Simulation summary

Q: What does DFT (PBEsol) give for monoclinic Cu2CoCrO4 (C2/m)?
A: The θ_D from elastic constants is 495.0 K.

Q: What does MACE-MPA-0 (machine-learned potential) give for tetragonal NiPdAu2In8 (I4/mmm) (lattice parameters set to NiPdAu2Sn8 values) (remark: without LO-TO splitting)?
A: The highest phonon wavenumber at q = 0 (without LO–TO splitting) is 133 cm-1.

Task: estimate the hybrid DFT (HSE06) result for MoNb2Ru3 (P4/mmm).
Answer: computed band-gap energy 0.0 eV

Task: estimate the DFT (LDA) result for cubic HfRuAl2 (F-43m).
Answer: mean atomic volume 15 Å³ per atom

Q: What does hybrid DFT (HSE06) give for FeSi-type RuSi (P2_13)?
A: The computed band-gap energy is 0.7 eV.
In the lab, it shows a band gap of 0.26 eV (electrical transport).

Q: What does DFT (PBEsol) give for monoclinic Al4GeO8 (C2/m) (+2% strain applied along the [100] axis)?
A: The static ε_r is 9.

Q: What does DFT (PBEsol) give for rhombohedral Ga4B3As7 (R3m)?
A: The lowest zone-centre optic mode frequency (negative when imaginary) is 40.39 cm-1, the directionally averaged lattice thermal conductivity κ_L at room temperature is 28.10 W/(m·K), the phonon thermal conductivity κ_ph in the plane normal to c at room temperature is 31.57 W/(m·K), the c-axis lattice thermal conductivity at room temperature is 21.15 W/(m·K) and the average κ_L at room temperature (isotopically pure) is 28.85 W/(m·K).

Q: What does DFT (PBEsol) give for InPd (P63/mmc)?
A: The lowest zone-centre optic mode frequency (negative when imaginary) is 126.2 cm-1.

Task: estimate the vdW-DF result for cubic Sr6GeO8 (Fm-3m).
Answer: conduction-band effective mass 0.43 m₀

Task: estimate the PBEsol+D3(BJ) result for tetragonal RbAg2CuS2 (I4/mmm).
Answer: formation energy -0.3 eV atom⁻¹

Task: estimate the DFT (r2SCAN) result for PtPd2 (Cmcm) (-4.5% uniaxial strain along [001]).
Answer: density of states within about 0.2 eV of the Fermi energy 1.691 states/eV per atom, elastic strain energy 5.277 meV atom⁻¹ and uniaxial stress (+ tensile, − compressive) -2.320 GPa

Q: What does DFT (PBEsol) give for tetragonal MgHg4S3Te2 (I-4m2) (remark: without LO-TO splitting)?
A: The highest phonon wavenumber at q = 0 (without LO–TO splitting) is 287 cm-1.